Calculated properties

Measurements on unstrained Mg3Sb2 (P-3m1) find a volume of 26.18 Å³/atom (diffraction). PBEsol gives α-magnesium antimonide (+0.5% uniaxial strain along [0001]) an atomic volume of 26 Å3/atom. r²SCAN predicts that CoCuAl (I4mm) (-2.4% uniaxial strain along [110]) has an atomic volume of 11 Å3/atom. RS-DDH predicts that F (fluorine) (Fmmm) (at 1 GPa) has a calculated direct band gap of 10.57 eV. r²SCAN gives Zn$_{2}$Co$_{3}$Ta (P4/mmm) (remark: doubtful) an enthalpy of formation of 0.0 eV per atom. r²SCAN+rVV10 gives Pt$_{2}$LaCaAs$_{2}$ (P$\bar{3}$m1) an atomic volume of 22 Å3/atom. vdW-DF3-opt1 gives Pd$_{2}$YGe$_{2}$ (I4/mmm) a DOS near E$_{F}$ (about ±0.2 eV) of 0.520 states/eV per atom. B1WC gives KCsAsH (P3m1) (on the lattice of CsKPH) a min. optical phonon freq. at Γ (imag. as negative) of 56.26 1/cm. PET-OMat-S (machine-learned potential) predicts that Rb2HgSe2 (I4/mmm) has an enthalpy of formation of -0.9 eV per atom. vdW-DF3-opt1 predicts that AlAuSiSe$_{4}$ (I$\bar{4}$) has a reciprocal of the direction-averaged inverse hole effective mass of 1.124 m_e, a Voigt–Reuss–Hill shear modulus of 22.16 GPa, an E$_{VRH}$ of 57.01 GPa, a C11 of 62.28 GPa and a C12 of 32.40 GPa. r²SCAN gives ordered In$_{0.4}$Ga$_{0.4}$Al$_{0.2}$As (I$\bar{4}$m2) a min. optical phonon freq. at Γ (imag. as negative) of 49.45 1/cm, an average lattice thermal conductivity at 300 K of 19.48 W/mK, a basal-plane (⊥ c) lattice thermal conductivity at T = 300 K of 22.64 W/mK and an average lattice thermal conductivity of the isotopically pure crystal at 300 K of 19.59 W/mK. BEEF-vdW predicts that Ca$_{4}$OS$_{3}$ (Pmn2$_{1}$) (+3.6% shear strain between [100] and [010]) has a calculated direct band gap of 3.048 eV. r²SCAN predicts that Y2H2SOSe2 (Pm) has an avg. NN distance (O) of 0.969 angstrom and an avg. NN distance (S) of 1.335 angstrom.